When 1T-Nb<sub>2</sub>CS<sub>2</sub> (at 1.5 GPa) is calculated with DFT (LDA), the density of states within about 0.2 eV of the Fermi level is 0.288 states/eV per atom.
Measurements on CdO (Fm-3m) find a band gap of 0.8 eV (rock-salt, 298 K, indirect). We ran hybrid DFT (HSE06) on monteponite (CdO) and found that its calculated band gap is 0.87 eV.
We ran DFT-PBEsol on Ge4SPoTe2 in Fmm2 (+2.4% biaxial strain in the (001) plane, other dimensions held) and found that its energy relative to the unstrained cell is 10.17 meV/atom and its mean in-plane stress, positive in tension is 2.589 GPa.
When SiO<sub>2</sub> in I4<sub>1</sub>/amd (uniaxial [100] strain of -1%) is calculated with BKS (force field), the energy relative to the unstrained cell is 0.809 meV/atom and the uniaxial stress, positive in tension is -1.265 GPa.
We ran hybrid DFT (HSE06) on RbKCuAs in P21/m and found that its calculated band gap is 1.76 eV.
When CsK<sub>2</sub>Au<sub>3</sub>Sb<sub>2</sub> in R-3m is calculated with DFT-PBEsol, the volume is 30.8 Å³/atom.
When unstrained UFe3B2 (P6/mmm) is measured, the volume is 11.04 Å³/atom (diffraction). When UFe3B2 in P6/mmm (+3% (0001) biaxial strain) is calculated with rSCAN, the volume is 10.9 Å³/atom.
When NiCd<sub>3</sub> in Pm-3m is calculated with PET-OMat-S (machine-learned potential), the bulk modulus is 91 GPa.
We ran SevenNet-l3i5 (machine-learned potential) on PtNi<sub>7</sub> in P-6m2 (ε<sub>biax</sub> = +1.2% in the (0001) plane) and found that its volume is 11.6 Å³/atom.
We ran vdW-DF2 on ScO<sub>2</sub> in I4<sub>1</sub>/amd and found that its density of states within about 0.2 eV of the Fermi level is 1.532 states/eV per atom and its energy relative to the C2/m structure is 318.5 meV/atom.
In the lab, NaNCO (R3m) at ambient pressure shows a volume of 13.93 Å³/atom (diffraction). When NaNCO in R3m (at 8 GPa) is calculated with CHGNet 0.3.0 (machine-learned potential), the volume is 11.6 Å³/atom.
We ran DFT (r2SCAN) on YAlTa<sub>2</sub>O<sub>8</sub> in I-4 and found that its mean electron mass is 1.33 m_e.
When MgLi<sub>2</sub>SnS<sub>4</sub> in P-42m is calculated with PET-OMAD-S (machine-learned potential), the bulk modulus is 40 GPa.
We ran rev-vdW-DF2 on Ag<sub>2</sub>CoGeSe<sub>4</sub> in Pmn2<sub>1</sub> (spiral magnetic structure, 90° turn angle) and found that its calculated band gap is 0.00 eV.
When MnAgIn<sub>2</sub>Te<sub>4</sub> in I-42m is calculated with DFT-PBEsol (remark: without LO-TO splitting), the top optical phonon is 201 cm-1.
When CSe2 in Pbcn is calculated with r2SCAN+rVV10, the lattice constant a is 6.071 Å, the lattice constant b is 7.938 Å, the lattice constant c is 7.233 Å, the density is 3.239 g/cm³, the mean distance to the nearest neighbour is 1.692 Å and the shortest distance from C to another atom is 1.692 Å.